First-principles data

compound; space group; case; method; remark; result; measured
La2Yb; I4/mmm; -; DFT (r2SCAN); -; "mass density 6.75 g/cm^3; cohesive energy 3.29 eV per atom"; -
MgIn2Te4; I-42m; -; rev-vdW-DF2; -; "mass density 5.12 g/cm^3; E_compound − E_competing phases -12 meV/atom"; density 5.39 g/cm³ (β-Cu2HgI4 type)
NaBa2ReO6; Fm-3m; -; DFT (r2SCAN); -; "mass density 6.74 g/cm^3; E_compound − E_competing phases -99 meV/atom; cohesive energy 5.52 eV per atom"; -
LiMg3In2; P4/mmm; -; DFT (r2SCAN); -; formation energy -0.2 eV per atom; -
Mg3SbI3; Pm-3m; -; r2SCAN+rVV10; -; "maximum eigenvalue of the hole effective-mass tensor 0.58 m0; splitting between the top two valence bands at the VBM 0.00 eV; minimum interband spacing to the next-higher band over near-edge electron states 0.00 eV; smallest energy separation to the next band among states near the valence band maximum 0.00 eV; max(me*, mh*) over all directions 0.58 m0; DOS effective mass (electron or hole, whichever is larger) 1.24 m0"; -
BiCl2; Ccce; -; r2SCAN+D4; -; atomic volume 29 Å^3/atom; -
Ba2FeTaO6; Fm-3m; -; DFT (r2SCAN); -; atomic volume 13 Å^3/atom; -
InZrS3Cl; P21/m; -; r2SCAN+rVV10; -; "mass density 3.94 g/cm^3; E_compound − E_competing phases 44 meV/atom; cohesive energy 4.60 eV per atom"; -
Ba2SnP2F2; P-4m2; gap: HSE06, wavelength: 589, thickness: 500; r2SCAN with independent particles and HSE06's gap; -; ion-clamped dielectric constant within the independent-particle approximation (IPA) 6.81; -
ZrO(SO4); Cmc21; -; r2SCAN, of the electrons alone; -; "birefringence 0.096; refraction index 1.681"; -
Ho(IO3)3; P21/c; -; r2SCAN+D4; 4f moments left out; net magnetic moment μ 0.0 μ_B/atom; -
Ba2SrF6; Immm; -; HSE06, of the electrons alone, at long wavelengths; -; "birefringence 0.001; refraction index 1.473"; -
LiSc3O; Pm-3m; -; DFT (r2SCAN); -; formation energy -1.2 eV per atom; -
β-VO(PO4); -; -; hybrid DFT (HSE06); -; net magnetic moment μ 0.0 μ_B/atom; -
A15 Mo3Pt; Pm-3n; -; DFT (r2SCAN); -; atomic volume 15 Å^3/atom; volume 15.50 Å³/atom (diffraction)
Pt2CuAu; R-3m; -; DFT (PBEsol); -; 300 K nanowire resistivity for a square cross section 8 nm on a side 9.3 micro-ohm cm; -
BiF5; I4/m; -; hybrid DFT (HSE06); -; "high-frequency dielectric constant 2.04; minimum optical phonon frequency at q = 0 65 cm⁻¹; highest optical phonon frequency for q → 0 including the nonanalytic term 647 cm⁻¹"; -
InOCl; Pmmn; gap: own, wavelength: 2000, thickness: 500; r2SCAN+rVV10 with independent particles and r2SCAN+rVV10's gap; -; ion-clamped dielectric constant within the independent-particle approximation (IPA) 3.69; -
BaHgO2; Pnnm; -; r2SCAN+rVV10; without LO-TO splitting; highest Γ-point phonon frequency 588 cm⁻¹; -
LaTiO3F; Cmc21; -; hybrid DFT (HSE06); -; calculated lowest direct bandgap 5.09 eV; -
Ni2GaSi3; P-4m2; -; DFT (PBEsol); -; "minimum eigenvalue of the electron-phonon resistivity tensor ρe-ph at 300 K 6.81 micro-ohm cm; ρ_max/ρ_min over crystal directions 1.08; resistivity due to phonon scattering at 77 K, calculated with Ziman's formula 0.74 micro-ohm cm; phonon-limited TCR at 300 K 0.40 % per K; Drude relaxation time at 300 K 19.2 fs; Drude plasma frequency ωp from PBEsol 6.04 eV"; -
PtUO4; Immm; temperature: 600, doping: 20; a constant relaxation time in r2SCAN with spin-orbit coupling; -; "Seebeck coefficient at 600 K and an electron concentration of 10²⁰ cm⁻³ in the constant relaxation time approximation -435 μV/K; CRTA Seebeck coefficient α at a p-type carrier density of 10²⁰ cm⁻³ and 600 K 294 μV/K"; -
Li2PdAg2; R-3m; -; DFT (r2SCAN); -; formation energy -0.2 eV per atom; -
Li2LaPd2; I4/mmm; -; DFT (r2SCAN); -; "mass density 6.19 g/cm^3; E_compound − E_competing phases 4 meV/atom; cohesive energy 3.61 eV per atom; DOS at the Fermi level 0.34 per eV per atom"; -